Simulation summary

In experiments on NaInTe2 (I4/mcm), the volume is 31.53 Å³/atom (diffraction). Within PBEsol, tetragonal NaInTe₂ (sodium indium telluride) [I4̄2d, No. 122] is found to have a volume of 37.5 A^3/atom.
Within PET-OMAD-S (machine-learned potential), trigonal ScYAlN₃ (scandium yttrium aluminum nitride) [P3̄m1, No. 164] is found to have a lowest optical phonon frequency at Γ (imaginary shown as negative) of 79.17 cm^-1, a κ_l,avg (300 K) of 8.053 W m-1 K-1, a lattice thermal conductivity perpendicular to the c axis at 300 K of 8.480 W m-1 K-1, a κ_L along the c axis at 300 K of 7.198 W m-1 K-1 and an isotopically pure lattice thermal conductivity κ_pure at 300 K, averaged over x, y and z of 8.054 W m-1 K-1.
Within r2SCAN, Pt2SSe [P-4m2] is found to have a C33 of 295.2 GPa, a C44 of 22.75 GPa, a Poisson's ratio from the Hill-averaged bulk and shear moduli of 0.395, a longitudinal sound velocity v_l (polycrystalline) of 4.050 km s⁻¹, a v_t (polycrystal) of 1.688 km s⁻¹ and a Debye temperature from elastic constants of 209.0 K.
Within optB88-vdW, In4GaP5 [Imm2] (remark: doubtful: it includes the strain energy of another functional's geometry) is found to have an E_form of -0.24 eV per atom.
rhombohedral CsLaS₂ (cesium lanthanum sulfide) [R3m, No. 160] was studied in HSE06, where its computed band gap E_g equals 3.52 eV.
tetragonal RbIn₂ClBr₂ [I4/mmm, No. 139] was studied in r2SCAN, where its mean high-frequency relative permittivity equals 4.374 and its polarization-averaged long-wavelength refractive index equals 2.091.
cubic intermetallic PtRu₃ [Pm3̄m, No. 221] was studied in rSCAN, where its volume equals 13.9 A^3/atom.
Within Stillinger-Weber (force field), Cd2HgZnS4 [P-4m2] is found to have a bulk modulus B of 69 GPa.
Within PET-OMat-S (machine-learned potential), rhombohedral intermetallic Zr₂Ir₃In₂ [R3̄m, No. 166] (remark: without LO-TO splitting) is found to have a highest-frequency Γ mode without LO–TO splitting of 199 cm^-1.
tetragonal K₂SrSnS₄ (potassium strontium tin sulfide) [I4̄2m, No. 121] was studied in r2SCAN+D3(BJ) (remark: without LO-TO splitting), where its highest-frequency Γ mode without LO–TO splitting equals 334 cm^-1.
Within TM, Sn2Pb3S3Se2 [R-3m] is found to have an E_form of -0.53 eV per atom.
rhombohedral Cs₄SeTe [R3̄m, No. 166] was studied in r2SCAN, where its computed minimum direct band gap equals 2.336 eV.
Ba4Zn3Bi3 [Cm] was studied in PBEsol, where its E_form equals -0.49 eV per atom.
Within TPSS, monoclinic MgCd₂ZnO₄ (magnesium cadmium zinc oxide) [Pm, No. 6] (remark: doubtful: it includes the strain energy of another functional's geometry) is found to have an E_form of -1.52 eV per atom.
Within HSE06, hexagonal CaHOBr [P6₃mc, No. 186] is found to have a computed band gap E_g of 5.68 eV.
cubic SrCa₃O₄ (strontium calcium oxide) [Pm3̄m, No. 221] was studied in WC, where its computed minimum direct band gap equals 3.285 eV.
LaCoGa5 [P4/mmm] was studied in PBEsol, where its bulk modulus B equals 89 GPa.
Within r2SCAN, K2TlInO4 [P2/m] is found to have a volume of 15.1 A^3/atom.
trigonal CrCdInF₆ (chromium cadmium indium fluoride) [P312, No. 149] was studied in LDA+U, where its max. atomic spin moment m_s equals 2.539 μ_B.
orthorhombic Eu₂Co₄AsP₃ [Amm2, No. 38] was studied in PBEsol, where its v_t (polycrystal) equals 3.077 km s⁻¹ and its Debye temperature from elastic constants equals 415.2 K.
Within optB88-vdW, trigonal HfTi₃Si₂C₆ [P3m1, No. 156] is found to have a computed minimum direct band gap of 0.869 eV.
PbMg4Se5 [Imm2] was studied in PET-OMat-S+D3(BJ) (machine-learned potential), where its volume equals 28.1 A^3/atom.
Within PBEsol, hexagonal intermetallic ScAgAl [P6̄m2, No. 187] is found to have a volume of 18.3 A^3/atom.
Within HSE06, orthorhombic CaAg₂SiS₄ [I222, No. 23] is found to have a computed band gap E_g of 1.47 eV.